compound	symmetry	system	functional	remark	result	measured
the second intermediate in the aqueous cleavage of the Si-O bond of Si(OH)3-OCH3 (a cluster model of deposited SiO2) by HF2⁻	-	3 further explicit waters, etchant at 1 mol/L, associative path; at this point: adduct	ωB97M-V/SMD//B3LYP-D4	-	Wiberg bond index (WBI) for the Si-O bond to the departing group 0.30; charge of the central Si in Knizia's intrinsic atomic orbital scheme 1.92 e; IAO charge on the leaving O -0.58 e; Wiberg bond order of the new Si–F bond 0.52	-
densified amorphous SiO2 network	-	one H2O molecule	transition-state theory on rev-vdW-DF2 on r²SCAN+rVV10 geometries	not checked against measurements; the glass is a bond-switching model; may hold only below about 10^5 Pa; uncertain by an order of magnitude or more; a real film may be far more permeable; in some cells a lower path may be missing	decadic logarithm of the gas permeability coefficient in mol/(m s Pa), low-concentration limit, 25 °C, median of 5 model cells -32.2	-
Ti(cyclo[CCHCHCHCH])Cl3 adsorbed on Si/Ti-terminated Ti5Si3(0001)	-	-	rev-vdW-DF2	this method missed its lab check; a bond is so stretched that an adsorbate may be little more than its pieces; the program warned about an electronic state	energy of formation from Ti(s), CH4(g), HCl(g) and H2(g) -2.40 eV	-
gas-phase electron-impact dissociative ionization e + SnBr3I → SnBr2I⁺ + Br + 2e	-	-	PBE0-D3(BJ)//ωB97X-D3(BJ)	not checked against measurements	thermochemical reaction threshold ΔE(0 K) 10.94 eV	-
gas-phase reaction In(OiPr)3 → InH(OiPr)2 + Me2CO	-	-	PBE0-D3(BJ)	not checked against measurements	single-step barrier height in enthalpy at 298 K 114.9 kJ/mol; one-step activation entropy at 298 K and 1 bar 11 J/(mol K)	-
hydroxylated alpha-phase Al2O3 (0001) with 15.3 × 10¹⁴ bridging OH groups per cm²	-	Br atom (bonded to Ti; accepting an H bond from O; one of 4 alike) of intact adsorbed TiBr4, coverage 0.73 per nm²	r²SCAN on r²SCAN+rVV10 geometries	-	initial-state Bader charge of Br (no core hole) -0.53 e; q_Bader(Br) with the core hole (hole charge included) 0.08 e; adsorbate Bader electron gain in the core-hole state (overstates charge transfer) 0.20; peak-to-peak variation of the initial-state bromine 3d5/2 shift among like atoms 0.15 eV	-
M-phase (P21/c) HfO2 (-111) film with 5 layers of metal ions and vacuum on both sides	-	with 2 H2O taken up on each face per 44 Å² cell	r²SCAN+rVV10	not checked against measurements	formation energy relative to monoclinic P21/c bulk and gas-phase H2O at 0 K 95.8 meV per cation	-
a-InGaZnO4 at a low density of 5.24 g/cm³	-	O atom (bonded to 1 In, 1 Ga and 1 Zn at 1.77 to 2.11 Å), defect-free, quenched sample 7	r²SCAN with semicore states	such values missed their lab check; a learned potential made the glass	¹⁷O NMR quadrupolar coupling parameter C_Q 4.98 MHz	-
gas-phase reaction Ti(MeCp)Br3 → Ti(MeCp)Br2 + Br	-	-	r²SCAN-D4//PBE0-D3(BJ)	-	bond dissociation enthalpy (BDE) at 298 K 312.2 kJ/mol	-
bare TiN(100) surface	-	reaction [C2H3O2]* + Mo(C6H6)2 → [C2H3O2]Mo(C6H6)* + C6H6 at a full inhibitor layer of acetic acid (bound by AcOH → C2H3O2* + ½ H2; 5.6 per nm²), less one molecule per cell,, 1.78 nm² cell, gas at 10 Pa	transition-state theory on optB88-vdW//r²SCAN+rVV10	not checked against measurements; from a constrained structure, not a true saddle; its electronic state is in doubt; with estimated vibrations	common logarithm of the rate coefficient for the reverse process (per second) at 250 °C -22.4	-
diamond cubic elemental silicon	Fd-3m, No. 227	substitutional Cu impurity (CuSi), charge -2, spin 1/2, about Cs symmetry, nucleus: Si with 4 Si at 2.36 to 2.37 Å, 3.94 Å from the atom with the most spin, mean of 2 alike	DD-PBE0 on HSE06 geometries	-	site spin magnetisation (Voronoi-cell integration) 0.027 electrons	-
butanal adsorbed on Ru(0001), with a quarter layer of O in hcp hollows (2×2)	-	coverage 0.99 per nm², intact	rev-vdW-DF2	not checked against measurements	adsorption energy (negative if bound) -1.17 eV	-
bare Cu(111) surface	-	reaction Hf(NMe2)4 → Hf(NMe2)3* + NMe2* (Hf(NMe2)4 = tetrakis(dimethylamido)hafnium) at a full inhibitor layer of methanesulfonic acid (bound by MeSO3H → CH3SO3* + ½ H2; 5.4 per nm²), 1.48 nm² cell	rev-vdW-DF2//r²SCAN+rVV10	not checked against measurements; a lower path may exist; the inhibitors move aside, over an unknown barrier; the reference layer relaxed to a lower form	TS energy relative to separated reactants 1.43 eV; reaction barrier from the adsorbed state 1.97 eV	-
TaCl5 on hydroxylated bixbyite Y2O3(111) with 3.1 bridging OH per nm²	-	coverage 0.52 per nm², reacted: split into TaCl4 (on O and Y) and Cl (on Y), 1 Ta-Cl bond opened	RPBE-D3//r²SCAN+rVV10	not checked against measurements; other products may be lower	reactive adsorption energy relative to the gas-phase molecule (negative = exothermic) -4.13 eV	-
fluorine-on-oxygen substitutional defect in amorphous indium-gallium-zinc oxide (In:Ga:Zn molar ratio of 1:3:2)	-	at an O site originally bonded to Ga at 1.82 Å, Ga at 1.83 Å, Zn at 1.99 Å	DD-PBE0	a learned potential made the glass; not checked against measurements; one site in one model; the ion has left its site, so it's more like an interstitial near a neutral vacancy	(+/−) defect level below the bottom of the conduction band 0.22 eV	-
amorphous Ta2O5 with 4.7 OH/nm²	-	(ethylcyclopentadienyl)(pyrrolyl)ruthenium adsorbed, 1.27 nm² cell	ωB97M-V//r²SCAN+rVV10	not checked against measurements; one patch of a glass that a learned potential made; the slab has a lower form	molecular adsorption energy (negative if bound) -2.09 eV	-
In-Ga-Zn oxide (amorphous, 3:1:1 metal atomic ratio)	-	O atom (bonded to 3 In at 2.06 to 2.21 Å), defect-free, quenched sample 4	DFT (r2SCAN)	such values missed their lab check; a learned potential made the glass; the sign means little, as η is near 1	¹⁷O NMR quadrupolar coupling parameter C_Q 3.75 MHz; asymmetry parameter η of the electric field gradient tensor 0.93	-
amorphous In-Ga oxide (In:Ga = 2:1)	-	O atom (bonded to 1 In and 2 Ga; 2.46 Å from the defect) at interstitial H (charge -1; as H on metal; nearest metals Ga at 1.8 Å, In at 1.8 Å, In at 2.9 Å, Ga at 3.0 Å and Ga at 3.3 Å)	DFT (r2SCAN)	such values missed their lab check; a learned potential made the glass; usually not the lowest form at this charge	¹⁷O NMR quadrupolar coupling parameter C_Q 2.50 MHz; asymmetry parameter η of the electric field gradient tensor 0.58	-
aqueous conversion of [Ba(HO2)(OH)(H2O)6] (distorted dodecahedral, singlet, ligand bound by 1 O, protonated at O) to [Ba(HO2)(OH)(H2O)3] (trigonal prismatic, singlet, ligand bound by 1 O and 1 OH, protonated at coordinated O)	-	balanced by liquid water; ligand, in any protonation state: peroxide	ωB97M-V/SMD//B3LYP-D4 with no outer waters	not checked against measurements	ΔG°(25 °C) 2.1 kJ/mol	-
amorphous TiO2 with 4.1 OH/nm²	-	reaction Ru(tmm)(CO)3 → Ru(tmm)(CO)2* + CO (Ru(tmm)(CO)3 = tricarbonyl(trimethylenemethane)ruthenium) at a full inhibitor layer of (dimethylamino)trimethylsilane (bound by SiMe3(NMe2) + H* → SiC3H9* + C2H7N; 3.4 per nm²), less one molecule per cell,, 1.46 nm² cell, gas at 10 Pa	transition-state theory on HSE06-D3(BJ)//r²SCAN+rVV10	not checked against measurements; one patch of a glass that a learned potential made; with estimated vibrations	log10 of the first-order rate constant for reaction of the adsorbed species, in s⁻¹, at 250 °C -4.9	-
HfO2:Sc,P (9.38 and 9.38 cat%, respectively) in the monoclinic P21/c phase	-	stress-free, one quasi-random Hf26Sc3P3O64 cell	r²SCAN+rVV10	-	average dynamical charge of Sc, Born (transverse) 3.89 e; average dynamical charge of Hf, Born (transverse) 5.08 e; average dynamical charge of P, Born (transverse) 4.50 e; average dynamical charge of O, Born (transverse) -2.46 e	-
Ag-substituted Σ5 (310)[001] STGB (Ru site) of CsCl-type RuAl	-	3.55 solute atoms per nm²	PBEsol + Landauer transport	the same calculation in r2SCAN missed its lab check on pure metals' clean boundaries; the solute hardly binds there; the solute's site lies off the boundary plane; may not be converged	change in specific resistance relative to the clean grain boundary -0.19 fΩ m²; resistance-area product 2.06 fΩ m²; ⟨R⟩, average electron reflection probability 73.0 %; ballistic Landauer conductance per unit area 0.3550 ×10¹⁵ S/m²	-
In-Ga-Zn oxide (amorphous, 1:3:6 metal atomic ratio)	-	Zn atom (bonded to 4 O; to 5 O without the defect; 3.99 Å from the defect) at interstitial H (charge -1; as a hydroxyl; nearest metals Ga at 2.3 Å, Zn at 2.4 Å, Zn at 2.7 Å, Zn at 2.8 Å and In at 3.0 Å)	DFT (r2SCAN)	such values missed their lab check; a learned potential made the glass; metals trap two of the electrons, and in HSE06 such forms are almost never as stable as charge +1	zinc-67 quadrupolar coupling C_Q -18.1 MHz; asymmetry parameter η of the electric field gradient tensor 0.58	-
cleavage of the Si–N bond of the silicon nitride cluster model Si(OH)3-NHSi(OH)3 by HF in aqueous solution	-	3 further explicit waters, etchant at 1 mol/L, associative path	ωB97M-V/C-PCM//B3LYP-D4	this method missed its lab check; the change with temperature is unreliable; ωB97M-V's Si-N barriers are far below those from measured etch rates	log10 k (Eyring, per bond, k in s⁻¹, 80 °C, 1 M etchant) 4.8	-
L12 Al3Lu	-	-	RPBE	-	cell parameter a 4.223 Å	a = 4.191 Å (powder, X-ray diffraction)
gas-phase dissociative electron attachment e⁻ + Si(tBu)Cl3 → SiCl3 + tBu⁻	-	-	PBE0-D3(BJ)//ωB97X-D3(BJ)	not checked against measurements	thermochemical reaction threshold ΔE(0 K) 3.68 eV	-
barium-doped Hf0.5Zr0.5O2, monoclinic P21/c polymorph, 3.12% cation-site substitution, 1.56% of O sites vacant as compensation	-	clamped to the polar phase's (001) plane at -1% biaxial strain, in its own lowest orientation, one quasi-random Zr16Hf15BaO63 cell	r²SCAN+rVV10	-	mean Ba charge state from Bader partitioning, positive for electron loss 1.53 e; mean Hf charge state from Bader partitioning, positive for electron loss 2.71 e; mean Zr charge state from Bader partitioning, positive for electron loss 2.67 e; mean O charge state from Bader partitioning, positive for electron loss -1.35 e	-
first intermediate species in the splitting of the In–As linkage of InCl2(H2O)–AsH2 (a molecular cluster model of InAs) by HF attack in water	-	3 further explicit waters, etchant at 1 mol/L, a path on which the metal first binds the new group; at this point: with the bond whole and a new group other than water on the metal	ωB97M-V/SMD//B3LYP-D4	-	Wiberg bond index (WBI) for the In-As bond to the departing group 0.94; charge of the central In in Knizia's intrinsic atomic orbital scheme 1.06 e; IAO charge on the leaving As -0.12 e; Wiberg bond order of the new In–F bond 0.34	-
interstitial H near the interface of Al2O3 on GaN(0001)	-	0.8 Å into the GaN from interface 2, the N face, (000-1), of GaN against Al2O3, bonded to 1 N at charge +1, bonded to 3 Al at charge -1, Fermi level at the VBM of GaN, against H2 molecules	hybrid DFT (HSE06)	one site in one model; the H stays a proton, with its electrons on the stack's own atoms; not checked against measurements	E_f (q = 0) 2.56 eV	-
reaction SiFCl2(g) + e⁻ → SiFCl(g) + Cl⁻(g)	-	-	B2GP-PLYP-D3(BJ)//ωB97X-D3(BJ)	not checked against measurements	thermochemical reaction threshold ΔE(0 K) -0.76 eV	-
diplatinum silicide	I4/mmm, No. 139	(213) face, outer planes as cut: Si/Pt/Pt/Si at depths of 0.0/0.3/1.0/1.3 Å, axes: 4.0 × 4.0 × 6.0 Å	optB88-vdW//rev-vdW-DF2	not checked against measurements	vacuum work function 5.24 eV	Pt2Si (I4/mmm): work function = 5.6 eV (approximate mid-value of reported values)
reaction AlH2Cl(g) → AlH2(g) + Cl(g)	-	-	CCSD(T)//ωB97X-D3(BJ)	not checked against measurements	bond dissociation energy D_0 5.14 eV	-